| compound | space group | case | experimental value | functional | remark | volume [Å³ per atom] |
|---|---|---|---|---|---|---|
| ZnSbP | R3m, #160 | - | - | HSE06 | - | 20.5 |
| Mn2WCrO8 | Amm2, #38 | 1 + 1 superlattice | - | r²SCAN | - | 13.1 |
| Cu3YAsP | P-3m1, #164 | 2 + 2 superlattice | - | r²SCAN | - | 15.5 |
| B82-Zr2Al | P63/mmc | - | - | LDA | - | 19.4 |
| NiCuRh4W2 | P4/nmm, #129 | 2 + 2 superlattice | - | PET-OMat-S (machine-learned potential) | - | 13.8 |
| Al2ZnV | I-4m2, #119 | - | - | PBEsol | - | 14.1 |
| CoFeTa2Zr2 | P4212, #90 | 1 + 1 superlattice | - | PBEsol | - | 16.3 |
| Mg2SrBaO8 | C2, #5 | 1 + 1 superlattice | - | MACE-MPA-0 (machine-learned potential) | - | 13.4 |
| Mn2WReTa4 | Pmm2, #25 | - | - | r²SCAN+rVV10 | - | 15.3 |
| CsSnI3 | R3m | - | CsSnI3 (Pnma): volume = 43.59 Å³/atom (300 K, diffraction) | PBEsol | doubtful: the k-mesh, or the interpolation on it, may be too coarse | 46.8 |
| Co3Mo2Nb | P-6m2, #187 | - | - | MACE-MPA-0 (machine-learned potential) | - | 13.6 |
| AuCu2Pt2Ba | Cccm, #66 | - | - | r²SCAN | - | 18.9 |
| Fe2Pt2NiAuCu2 | P-4m2 | 2 + 2 superlattice | - | PBEsol | - | 13.0 |
| W3Mo | Immm, #71 | - | - | r²SCAN | - | 15.8 |
| SnCu2ZrHfSiP2 | P-4m2, #115 | 2 + 2 superlattice | - | PBEsol | - | 15.8 |
| CuAgIn2Te4 | Pm | 1 + 1 superlattice | - | r²SCAN | - | 32.4 |
| SnGeSeTe | R3m, #160 | - | - | MACE-MPA-0 (machine-learned potential) | - | 28.6 |
| BiCsTe2 | R3m, #160 | - | - | rMS-RPBEl | - | 42.9 |
| Ru2SiGe | R-3m, #166 | 4 + 4 superlattice | - | PET-MAD-S 1.6 (machine-learned potential) | - | 13.0 |
| Sc3Sb2Te | P-3m1, #164 | - | - | PET-OMAD-S (machine-learned potential) | - | 24.5 |
| TiCo2Si2 | I4/mmm, #139 | - | - | PBEsol | - | 12.5 |
| MnFeB | P4/nbm | 2 + 2 superlattice | - | PET-OMat-S (machine-learned potential) | - | 8.9 |
| SnPbBiSbO4Cl2 | Amm2 | 1 + 1 superlattice | - | LAK | - | 20.0 |
| PdNiCo2Si4 | P1, #1 | 2 + 2 superlattice | - | PET-OMat-S (machine-learned potential) | - | 11.9 |
| GaInCd2Ag2 | Pm, #6 | - | - | HSEsol | - | 19.4 |
| antiperovskite SnBa3O | Pm-3m, #221 | - | volume = 32.34 Å³/atom (diffraction) | PBEsol | - | 31.3 |
| Cu | P6/mmm, #191 | - | Cu (Fm-3m): volume = 11.83 Å³/atom (diffraction) | PET-OMat-S (machine-learned potential) | - | 12.0 |
| Ni6WCr | P4/mmm, #123 | 1 + 1 superlattice | - | PET-OMat-S (machine-learned potential) | - | 11.6 |
| ZnHg3SeSTe2 | P3m1, #156 | 1 + 1 superlattice | - | SCAN | - | 29.2 |
| C15 Os2La | Fd-3m, #227 | - | volume = 19.29 Å³/atom (diffraction) | PET-MAD-S 1.6 (machine-learned potential) | - | 19.1 |
| AuLa2LiO2TeS | Pm, #6 | 2 + 2 superlattice | - | r²SCAN | - | 20.1 |
| ZnMg3S4 | P-43m, #215 | - | - | PBEsol+D3 | - | 21.2 |